First-principles data

formula & observed & functional & maximum phonon frequency ω_max at the Gamma point (no NAC) [1/cm] & wavenumber of the most intense infrared absorption band [1/cm] & fraction of the total IR intensity in the strongest line [%] & integrated intensity of the strongest infrared band [km/mol per formula unit] & volume-normalised total infrared band strength [km/mol per Å³] \\
\hline
vacancy-ordered double perovskite cesium hexachloroplatinate(IV) & highest zone-centre phonon 338.9 cm⁻¹ (low-temperature Raman) & r2SCAN+rVV10 & 333 & 320 & 72 & 324 & 1.73 \\